[AM05] zinc-blende ZnSe: energy of formation = -0.67 eV per atom [experiment: formation enthalpy -163 kJ/mol (298 K)]
[PBE] full-Heusler GaVMn₂: energy of formation = -0.21 eV per atom
[r2SCAN+D3] cotunnite (lead dichloride) in Pnma: energy of formation = -1.46 eV per atom [experiment: formation enthalpy -85.9 kcal/mol (single crystal, 298 K, emf)]
[LAK] B2 MgLa in Pm-3m: energy of formation = -0.13 eV per atom [experiment: formation enthalpy -17.991 kJ/mol, or -0.093232 eV/atom (298 K)]
[PBE0] AlNiY in P-62m: energy of formation = -0.62 eV per atom
[BEEF-vdW] Ca₂CuO₃ (dicalcium cuprate) in Immm: energy of formation = -2.22 eV per atom
[r²SCAN] Ga₂Ru in Fddd: energy of formation = -0.43 eV per atom [experiment: formation enthalpy -123 kJ/mol (give or take 0.017, by direct synthesis calorimetry)]
[LDA] Ho₂Ba₃P₄S₁₆ in Pbcn: energy of formation = -1.25 eV per atom
[HSEsol] ZrSiS (zirconium silicon sulfide) in P4/nmm: energy of formation = -1.43 eV per atom
[BLYP] 1:2 ordered perovskite barium magnesium niobate: energy of formation = -3.05 eV per atom
[PBE+U] double perovskite barium magnesium tungstate in Fm-3m: energy of formation = -2.91 eV per atom
[BEEF-vdW, with its ensemble's spread] rock-salt lithium bromide: energy of formation = -1.58 eV per atom [experiment: formation enthalpy -83.9 kcal/mol (NaCl type, 298 K)]